Computed values

Task: estimate the r2SCAN+rVV10 result for Cs3SrSnCl7 (space group I4mm).
Answer: net magnetization 0.0 μB/atom

Q: What does r2SCAN+rVV10 give for tetragonal Ca1 Se2 Zn1 (space group P-4m2, No. 115)?
A: The net magnetization is 0.0 μB/atom.

Q: What does r2SCAN+rVV10 give for RbMgCl3 (space group Pm-3m)?
A: The net magnetization is 0.0 μB/atom.

Q: What does r2SCAN+rVV10 give for monoclinic Mg2 O7 V2 (space group C2/m, No. 12)?
A: The net magnetization is 0.0 μB/atom.

Task: estimate the r²SCAN result for Ca4B6O13 (space group I-43m).
Answer: net magnetization 0.0 μB/atom

Q: What does r²SCAN give for orthorhombic Li1 Mg5 O8 Ta1 (space group Immm, No. 71)?
A: The net magnetization is 0.0 μB/atom.

Q: What does GGA-PBE give for hexagonal Au3 Ba1 La2 Si3 (space group P-6m2, No. 187)?
A: The net magnetization is 0.0 μB/atom.

Q: What does GGA-PBE give for CaScRh2 (space group Fm-3m)?
A: The net magnetization is 0.0 μB/atom.

Q: What does r²SCAN give for C15b NdMgNi₄ (remark: 4f moments left out)?
A: The net magnetization is 0.1 μB/atom.

Task: estimate the r²SCAN result for orthorhombic Ag1 Ba2 Pt1 (space group Pmn2₁, No. 31).
Answer: net magnetization 0.0 μB/atom

Q: What does r2SCAN+rVV10 give for cubic Lu3 Rh8 Th2 Y3 (space group Pm-3m, No. 221)?
A: The net magnetization is 0.0 μB/atom.

Q: What does r2SCAN+rVV10 give for tetragonal Cl4 K2 Mg1 (space group I4/mmm, No. 139)?
A: The net magnetization is 0.0 μB/atom.

Task: estimate the GGA-PBE result for tetragonal Ge2 In1 La2 (space group P4/mbm, No. 127).
Answer: net magnetization 0.0 μB/atom

In the lab, UAsSe (P4/nmm) shows a saturation moment per atom of 0.43 μB (4.2 K, spontaneous moment from easy-axis magnetisation).
Q: What does r²SCAN give for UAsSe (space group P4/nmm) (remark: the magnetic order is undecided)?
A: The net magnetization is 0.9 μB/atom.

Q: What does r²SCAN give for TlBi(PO4)2 (space group I-4)?
A: The net magnetization is 0.0 μB/atom.

Task: estimate the GGA-PBE result for orthorhombic Au3 Ca2 (space group Cmcm, No. 63).
Answer: net magnetization 0.0 μB/atom